First-principles data

| Formula | Symmetry | System | Theory | Remark | Volume per atom [A^3/atom] | experimental value |
|---|---|---|---|---|---|---|
| MoAu5 | Cmmm | - | r2SCAN | not the ground state | 18 | - |
| β-BiFeO3 | Pnma | - | PET-OMat-S (machine-learned potential) | not the ground state | 12 | BiFeO3 (R3c): volume 12.48 Å³/atom (diffraction) |
| ordered ZrAl1.5Ga0.5 | Fmmm | - | MACE-MPA-0 (machine-learned potential) | - | 18 | - |
| Ti2Cu3 | I4/mmm | +1% isotropic strain within the (001) plane | EAM (force field) | - | 14 | unstrained Ti2Cu3 (I4/mmm): volume 13.77 Å³/atom (diffraction) |
| ordered Mg0.25Hg0.75S | R3m | +4.5% isotropic strain within the (11-20) plane | PBEsol | - | 26 | - |
| ordered AlP0.5As0.5 | R-3m | - | PBEsol | - | 22 | - |
| cubic KMnCl3 | - | -2% isotropic strain within the (111) plane | HISS | - | 25 | - |
| C3S8 | P-1 | 2 GPa | r2SCAN+D3(BJ) | - | 18 | C3S8 (P-1) at ambient pressure: volume 20.98 Å³/atom (diffraction) |
| CTe2 | P42/mnm | - | r2SCAN+D3(BJ) | - | 36 | - |
| BiTl2FeO6 | P1 | spin-parallel state | r2SCAN | - | 14 | - |
| CsMg3ZnPAs2 | Pmm2 | - | r2SCAN | - | 25 | - |
| Mo4ReS9Te | Cm | -1.6% isotropic strain within the (001) plane | rVV10 | - | 19 | - |